Simulation summary

crystal; space group; theory; V/N [Å³/atom]; measured
hexagonal plutonium trihydride; P63/mmc, No. 194; r2SCAN meta-GGA; 10.4; -
PtO2 (platinum dioxide); I41/amd, No. 141; HSE06+D3; 11.9; -
BaIn2Te4; I422; r2SCAN+rVV10; 37.4; -
Mg(ClO4)2; P21/c; r2SCAN meta-GGA; 13.5; volume = 12.82 Å³/atom (296 K, diffraction)
Na2UF6; P-1, No. 2; r2SCAN+U; 12.8; Na2UF6 (P3): volume = 13.01 Å³/atom (diffraction)
K2NaInBi2; Ibam; r2SCAN+rVV10; 35.5; -
K2NaVO4; Ccc2, No. 37; r2SCAN meta-GGA; 16.2; -
MgNiO(OH)F; Pmmn, No. 59; r2SCAN+U; 8.8; -
Pt15Al4B; P4mm, No. 99; r2SCAN meta-GGA; 15.2; -
KAcTc2O6; P4/mmm; r2SCAN+rVV10; 12.6; -
Gd2Lu3Pb3; P63/mcm, No. 193; r2SCAN meta-GGA; 28.5; -
InGeTe; R-3m, No. 166; r2SCAN+rVV10; 31.1; -
CsTaTe3; P63/mmc, No. 194; HSEsol; 36.1; -
KNi4Be2As2; I4/mmm, No. 139; r2SCAN meta-GGA; 14.6; -
Ca2Pb (dicalcium plumbide); Fm-3m, No. 225; DFT (PBE); 37.1; -
La2CoTiO6; C2/m, No. 12; r2SCAN+U; 12.3; -
RbCaCl3 (rubidium calcium chloride); Pnma, No. 62; r2SCAN meta-GGA; 30.1; -
Zn4MnN4F; I-4; r2SCAN+rVV10; 11.6; -
Ca2FePt3; P63/mmc; r2SCAN meta-GGA; 18.3; -
LiScBr2; P63/mmc; r2SCAN meta-GGA; 20.7; -
K2NaP; P63/mmc, No. 194; r2SCAN+rVV10; 29.7; -
Ba4Mo13O14N7; R-3m, No. 166; r2SCAN meta-GGA; 12.5; -
BaNi12B6; R-3m, No. 166; DFT (PBE); 10.7; volume = 10.65 Å³/atom (diffraction)
CsNb2O4; Pmm2, No. 25; DFT (PBEsol); 15.8; -
V3CrSi8; C222, No. 21; r2SCAN meta-GGA; 12.3; -
Rb3Sn2HO3; P-3m1; vdW-DF3-opt2; 25.6; -
Mn2Co5As; P4/mmm, No. 123; r2SCAN meta-GGA; 11.8; -
KNa2Zn3Sb3; P-6m2, No. 187; HSEsol; 28.3; -
Sr8Cu3In4N5; Immm; r2SCAN meta-GGA; 22.4; volume = 22.43 Å³/atom (diffraction)
LaCeTeF4; R3m, No. 160; HSE06 hybrid DFT; 17.8; -
C4N5S3Cl3; P21/m, No. 11; r2SCAN+D4; 17.1; volume = 17.36 Å³/atom (293 K, diffraction)
UNiSi; Pnma; r2SCAN meta-GGA; 15.7; -